Simulation summary

At the PBE+D3(BJ) level, HfNI in R-3m shows an energy of formation of -1.65 eV per atom.
Measurements on SiO2 (P3121) find a formation enthalpy of -3.147 eV/atom (298 K, Kubaschewski thermochemical tables). At the DFT-PBEsol level, β-quartz SiO2 shows an energy of formation of -2.84 eV per atom.
According to PET-MAD-S 1.6 (machine-learned potential), monoclinic InGaP2 in Cm, monoclinic has an energy of formation of -0.43 eV per atom.
At the DFT-PBE level, trigonal Cd4Hg2S3Se3 in P3m1, trigonal shows an energy of formation of -0.45 eV per atom.
At the DFT-PBEsol level, Cs4Bi3Cl3 in Cm shows an energy of formation of -1.04 eV per atom.
At the DFT-PBE level, Sr3CaSi8 in C222 (remark: doubtful: it includes the strain energy of another functional's geometry) shows an energy of formation of -0.42 eV per atom.
Experimentally, BP (cubic, F-43m) has a formation enthalpy of -27.6 kcal/mol (298 K). According to DFT (LDA), wurtzite BP has an energy of formation of -0.44 eV per atom.
When Mg3Cd (P63/mmc) is measured, the formation enthalpy is -22 kJ/mol for Mg3Cd (D019). According to DFT-PBEsol, Ni3Sn-type Mg3Cd (remark: doubtful: it includes the strain energy of another functional's geometry) has an energy of formation of -0.08 eV per atom.
At the rSCAN level, rhombohedral Cd2GeSiO6 in R3, rhombohedral (remark: doubtful: it includes the strain energy of another functional's geometry) shows an energy of formation of -1.95 eV per atom.
According to PBE+D3(BJ), a 2D form of monoclinic NbW3S8 in Cm, monoclinic (1 layer) has an energy of formation of -0.89 eV per atom.
According to MACE-MPA-0 (machine-learned potential), rhombohedral K2ClBr in R-3m, rhombohedral has an energy of formation of -1.97 eV per atom.
According to MACE-MPA-0+D3(BJ) (machine-learned potential), NaLiCa2H2Si2O8 in P1 has an energy of formation of -2.68 eV per atom.
At the WC level, SnSiC2 in P63mc (remark: doubtful: it includes the strain energy of another functional's geometry) shows an energy of formation of 0.40 eV per atom.
At the revPBE level, monoclinic ZrTi3O8 in C2/m, monoclinic (remark: doubtful: it includes the strain energy of another functional's geometry) shows an energy of formation of -2.92 eV per atom.
At the DFT (LDA) level, rhombohedral Si3C in R3m, rhombohedral (remark: doubtful: it includes the strain energy of another functional's geometry) shows an energy of formation of 0.28 eV per atom.
At the DFT-PBEsol level, trigonal Sc5InN6 in P-3m1, trigonal shows an energy of formation of -1.70 eV per atom.
When PdAu3 (alloy, Fm-3m) is measured, the formation enthalpy is -32 kJ/mol (298 K, direct reaction calorimetry). According to vdW-DF2, L12 PdAu3 has an energy of formation of -0.07 eV per atom.
According to DFT-r2SCAN, AgMg2GaSe2S2 in Pmn21 has an energy of formation of -1.07 eV per atom.
Measurements on HfSi (Pnma) find a formation enthalpy of -142 kJ/mol (298 K). According to DFT-PBE, FeB-type HfSi has an energy of formation of -0.81 eV per atom.
According to MACE-MPA-0 (machine-learned potential), a 2D form of tetragonal SnCuO2 in P4mm, tetragonal (1 layer) (remark: doubtful: it includes the strain energy of another functional's geometry) has an energy of formation of -0.96 eV per atom.
At the DFT-PBE level, WMoSi4 in C2/m (remark: doubtful: it includes the strain energy of another functional's geometry) shows an energy of formation of -0.37 eV per atom.
According to SCAN, monoclinic In2GaAl2Sb5 in Cm, monoclinic (remark: doubtful: it includes the strain energy of another functional's geometry) has an energy of formation of -0.18 eV per atom.
According to PET-OMAD-S (machine-learned potential), monoclinic In3AlN4 in Pm, monoclinic has an energy of formation of -0.34 eV per atom.
At the DFT-PBE level, monoclinic TiSnSe4 in P2/m, monoclinic (remark: doubtful: it includes the strain energy of another functional's geometry) shows an energy of formation of -0.65 eV per atom.